Simulation summary

crystal & space group & system & expt. & method & remark & result \\
\hline
LaAl2C2 & P-3m1, #164 & - & - & vdW-DF-cx & - & volume 14 Å³ per atom \\
In3AlAs3Sb & R3m, #160 & - & - & r²SCAN & - & volume 29 Å³ per atom \\
InAl3P4 & P3m1, #156 & sheared by +2.25% between the [0001] and [1-100] axes & - & GGA-PBEsol & - & energy relative to the unstrained cell 1.113 meV/atom; shear stress 0.734 GPa \\
Cd4ZnSTe4 & R3m, #160 & under biaxial strain of -1% in the (11-20) plane & - & GGA-PBEsol & - & calculated smallest direct gap 0.301 eV \\
Nb10PbSi & C2/m, #12 & - & - & HSE & - & calculated band gap 0.0 eV \\
TlSrFCl2 & P21/m & - & - & HSE06+BSE & - & binding energy of the lowest direct exciton 0.873 eV; energy of the lowest bright exciton 4.458 eV; refractive index at 589 nm with excitons 1.925 \\
VIrSn & F-43m, #216 & - & - & HSE & - & calculated band gap 1.3 eV \\
α-SnSe & - & [100] axis strained uniaxially by -1.6% & - & r2SCAN+rVV10 & without LO-TO splitting & top optical phonon 196 cm⁻¹ \\
PtCu & P4/mmm, #123 & in the PtPd lattice & - & GGA-PBEsol & - & resistivity from phonons at 300 K (in the basal plane) 10.82 μΩ cm; resistivity from phonons at 300 K (along c) 14.99 μΩ cm; electron-phonon coupling constant λ 0.407; electrons' mean free path at 300 K 7.908 nm \\
SnMoS4 & Cm, #8 & - & - & SCAN+rVV10 & - & volume 21 Å³ per atom \\
Ca2ScSe3 & Immm & on the lattice of Ca2LaSe3 & - & GGA-PBEsol & - & density of states within about 0.2 eV of the Fermi level 0.488 states/eV per atom \\
Al7P3AsSb3 & R3m, #160 & - & - & HSE12+SOC & - & calculated band gap 0.9 eV \\
ScRhPtAu & Pmmm, #47 & - & - & vdW-DF-cx & - & density of states within about 0.2 eV of the Fermi level 0.805 states/eV per atom; mean Fermi velocity 3.263 10⁵ m/s \\
Ti3Mg2 & R-3m & - & - & HSE & - & density of states within about 0.2 eV of the Fermi level 0.707 states/eV per atom; spin polarisation near the Fermi level 4.61 %; largest spin moment on one atom 1.066 μB \\
Cd4Zn3S7 & R3m, #160 & - & - & GGA-PBEsol & doubtful & mean electronic relative permittivity 6.335; mean lattice thermal conductivity at 300 K 6.674 W/(m K); lattice thermal conductivity across the c axis at 300 K 7.181 W/(m K); lattice thermal conductivity along the c axis at 300 K 5.660 W/(m K); mean lattice thermal conductivity at 300 K with a single isotope of each element 6.894 W/(m K); long-wavelength refractive index (mean over directions) 2.517 \\
ZnCN2 & I-4m2, #119 & - & ZnCN2 (I-42d): volume = 13.16 Å³/atom (293 K, diffraction) & r²SCAN & - & volume 13 Å³ per atom \\